{"compound": "Li2IBr", "space_group": "P4/mmm", "method": "PET-OMat-S (machine-learned potential)", "elastic constant C44 [GPa]": 16.25, "Hill-averaged Poisson ratio": 0.232, "longitudinal sound velocity vl (polycrystalline) [km/s]": 3.258, "transverse acoustic velocity vT in polycrystalline form [km/s]": 1.923, "θD from the mean sound velocity [K]": 219.1}
{"compound": "BeHgS2", "space_group": "P4/mmm", "method": "PET-MAD-S 1.6 (machine-learned potential)", "elastic constant C44 [GPa]": 46.23}
{"compound": "Ti2NbRu3", "space_group": "P4/mmm", "method": "MACE-MPA-0 (machine-learned potential)", "elastic constant C44 [GPa]": 59.98, "Hill-averaged Poisson ratio": 0.352, "longitudinal sound velocity vl (polycrystalline) [km/s]": 5.885, "transverse acoustic velocity vT in polycrystalline form [km/s]": 2.813, "θD from the mean sound velocity [K]": 381.6}
{"compound": "Au", "space_group": "Fm-3m", "measured": "C44 = 42 GPa (fcc, 298 K), Poisson's ratio = 0.42 (fcc, as drawn), longitudinal speed of sound = 3240 m/s (293 K, hard drawn), transverse speed of sound = 1200 m/s (293 K, hard-drawn), Debye temperature = 162 K (0 K, from elastic constants)", "method": "PBE", "elastic constant C44 [GPa]": 57.23, "Hill-averaged Poisson ratio": 0.405, "longitudinal sound velocity vl (polycrystalline) [km/s]": 3.409, "transverse acoustic velocity vT in polycrystalline form [km/s]": 1.361, "θD from the mean sound velocity [K]": 175.5}
{"compound": "fcc Ir", "space_group": "Fm-3m", "measured": "C44 = 256 GPa (single crystal, 300 K), Poisson's ratio = 0.26 (fcc, 293 K), longitudinal speed of sound = 5.38 km/s (298 K), transverse speed of sound = 3.29 km/s (polycrystal), Debye temperature = 420 K (low-temperature value)", "method": "AM05", "elastic constant C44 [GPa]": 292.8, "Hill-averaged Poisson ratio": 0.237, "longitudinal sound velocity vl (polycrystalline) [km/s]": 5.644, "transverse acoustic velocity vT in polycrystalline form [km/s]": 3.312, "θD from the mean sound velocity [K]": 454.1}
{"compound": "Ga5InAs6", "space_group": "P3m1", "method": "PBEsol", "elastic constant C44 [GPa]": 33.20, "Hill-averaged Poisson ratio": 0.264, "Vickers hardness HV from an empirical formula [GPa]": 5.590, "longitudinal sound velocity vl (polycrystalline) [km/s]": 4.671, "transverse acoustic velocity vT in polycrystalline form [km/s]": 2.644, "θD from the mean sound velocity [K]": 304.1}
{"compound": "GaAl2Bi3", "space_group": "P3m1", "system": "on the lattice of GaAl2Sb3", "method": "PBEsol", "elastic constant C44 [GPa]": 19.27}
{"compound": "rhombohedral Sb", "measured": "C44 = 39.5 GPa (single crystal, 298 K)", "method": "PBE", "elastic constant C44 [GPa]": 28.06}
{"compound": "CoNiCuAl3", "space_group": "P3m1", "method": "EAM (force field)", "elastic constant C44 [GPa]": 22.39, "Hill-averaged Poisson ratio": 0.382, "longitudinal sound velocity vl (polycrystalline) [km/s]": 4.595, "transverse acoustic velocity vT in polycrystalline form [km/s]": 2.008, "θD from the mean sound velocity [K]": 284.6}
{"compound": "NiO", "space_group": "R-3m", "measured": "ordered moment = 2 μB (rhombohedral, for Ni, neutron diffraction), Poisson's ratio = 0.278 (trigonal, single crystal, 296 K, Hill average from single-crystal constants, ultrasonic pulse), longitudinal speed of sound = 6.58 km/s (trigonal, single crystal, 296 K, Hill average from single-crystal constants, ultrasonic pulse), transverse speed of sound = 3.614 km/s (trigonal, single crystal, 300 K, Hill average from single-crystal constants, ultrasonic pulse), Debye temperature = 579.2 K (trigonal, single crystal, 296 K, from elastic constants, ultrasonic pulse)", "method": "PBEsol+U", "elastic constant C44 [GPa]": 137.1, "largest on-site spin moment [Bohr magnetons]": 1.680, "Hill-averaged Poisson ratio": 0.280, "longitudinal sound velocity vl (polycrystalline) [km/s]": 7.469, "transverse acoustic velocity vT in polycrystalline form [km/s]": 4.130, "θD from the mean sound velocity [K]": 656.6}
{"compound": "Cs2LiInCl6", "space_group": "P4/mmm", "method": "MACE-MPA-0 (machine-learned potential)", "remark": "doubtful: it relaxed to a cell whose proportions differ from the given one's by over 8%", "elastic constant C44 [GPa]": 3.81}
{"compound": "Nb2Mo2GeSi7", "space_group": "P4mm", "method": "PET-MAD-S 1.6 (machine-learned potential)", "elastic constant C44 [GPa]": 189.7, "Hill-averaged Poisson ratio": 0.140, "longitudinal sound velocity vl (polycrystalline) [km/s]": 7.761, "transverse acoustic velocity vT in polycrystalline form [km/s]": 5.022, "θD from the mean sound velocity [K]": 679.6}